| compound | space group | case | method | remark | result | measured |
|---|---|---|---|---|---|---|
| Co1 Rh1(11-20) | P-6m2, hexagonal | thickness t = 6.5 Å | GGA-PBE | - | net spin moment 1.36 μB per atom | - |
| Nb6BC3 | C2 | neutral C vacancy (next to 1 B), 30-atom cell, from the pure elements | r²SCAN | - | defect formation energy 1.16 eV | - |
| alpha-cristobalite-like carbon dioxide(001) | - | thickness t = 4.2 Å | r²SCAN | doubtful: it includes the strain energy of another functional's geometry | surface formation energy -0.41 J/m² | - |
| rock-salt NaCl | Fm-3m | - | BLYP | - | average high-frequency dielectric constant 2.486; direction-averaged n(0) 1.577; n$_e$ − n$_o$ 0.000 | electronic permittivity 2.34, refractive index 1.544 (rocksalt, white light) |
| CuPt-ordered In$_{0.5}$Ga$_{0.5}$P(11-20) | R3m, rhombohedral | thickness t = 8.0 Å | r²SCAN | - | conduction band minimum below the vacuum level 3.91 eV | - |
| ordered Sn$_{0.5}$Si$_{1.5}$GeC | Cm, monoclinic | - | r²SCAN | - | mean separation ⟨d⟩ between germanium and its 4 closest neighbors 2.285 Å; mean separation ⟨d⟩ between carbon and its 4 closest neighbors 2.050 Å | - |
| ordered GaTe$_{0.5}$Se$_{0.5}$ | R3m, rhombohedral | two-dimensional (2D) nanosheet, 2 ML | PBE+D3 | doubtful | ionization potential 4.67 eV | - |
| MgZnO2 | Pmmn | - | GGA-PBEsol | - | ΔE$_f$ -2.11 eV atom⁻¹ | - |
| B2 iron monoaluminide(110) | - | thickness t = 6.2 Å | LDA | - | work function Φ 5.01 eV | - |
| barium iron niobate (Ba$_2$FeNbO$_6$) | P4/mmm, tetragonal | Cl on the O site (next to 1 Fe and 1 Nb), Cl doping level: 4.17% | r²SCAN | not the ground state | mean density of states in a window of roughly ±0.4 eV centred on E$_F$ 0.180 states/eV per atom; degree of spin polarisation around E$_F$ -62.48 %; total magnetization of the cell 18.01 Bohr magnetons; maximum site-projected spin moment 3.895 Bohr magnetons | - |
| Bi1 Sb1 Se2 Te1 | R3m, rhombohedral | - | PBE+D3(BJ) | - | bulk modulus B$_0$ 40 GPa | Bi1 Sb1 Se2 Te1 (alloy, R-3m): bulk modulus 46.5 GPa (high-pressure X-ray diffraction) |
| As1 Ga1 Ni2(100) | Pmn2$_1$, orthorhombic | thickness t = 3.4 Å | MACE-MPA-0 (machine-learned potential) | - | surface formation energy 0.90 J/m² | - |
| WMoN2 | Pmm2 | S substituting for N (next to 4 Mo and 2 W), 25% S | RPBE | - | mean density of states in a window of roughly ±0.4 eV centred on E$_F$ 0.556 states/eV per atom | - |
| rock-salt SrS | Fm-3m | (110) surface, 12.7 Å film | r²SCAN | - | surface formation energy 0.92 J/m² | - |
| As4 C1 Zr4(100) | I4/mmm, tetragonal | thickness t = 4.6 Å | GGA-PBE | - | conduction band minimum below the vacuum level 3.79 eV | - |
| Ge1 Ni1 Ti1(100) | Pnma, orthorhombic | thickness t = 12.4 Å | PET-MAD-S 1.6 (machine-learned potential) | - | surface formation energy 2.41 J/m² | - |
| Zn3Si2GeN6 | P31m | (10-10) surface, 9.4 Å film | GGA-PBE | - | average nearest-neighbor distance 1.792 Å; film thickness measured between the outermost atomic centers 8.348 Å; minimum atomic pair distance r$_{min}$ 1.640 Å | - |
| alpha-vanadium pentoxide | Pmmn, orthorhombic | - | PBE+D3(BJ) | - | CBM effective mass 2.85 m_e | - |
| Au4 Mn1(110) | I4/m, tetragonal | thickness t = 9.1 Å | LDA | - | work function Φ 4.97 eV | - |
| Ag7 Li1 | Fm-3m, cubic | In on the Ag site (next to 12 Ag), In doping level: 3.57% | LDA | - | lattice parameter along the a axis 7.982 Å; average distance from the impurity site to the 12 nearest atoms 2.844 Å; ΔV$_{atom}$/V$_{atom}$ 0.836 % | - |
| hexagonal-diamond germanium | - | - | SevenNet-0 (machine-learned potential) | - | volume per atom 23.8 Å3/atom | Ge (Fd-3m): volume 22.64 Å³/atom (298 K, diffraction) |
| hexagonal WO3 | P6/mmm | (11-20) surface, 4.9 Å film | GGA-PBEsol | - | work function Φ 5.86 eV | WO3 (P21/c): work function 5.7 eV |
| Mn1 O4 Sr2 | - | (001) thin film, approximately 12 Å thick, with Ba on the outermost Sr sites | GGA-PBE | - | maximum site-projected spin moment 2.617 Bohr magnetons | - |
| NiB | Cmcm | neutral B vacancy, 24-atom cell | GGA-PBE | - | mean density of states in a window of roughly ±0.4 eV centred on E$_F$ 0.366 states/eV per atom | - |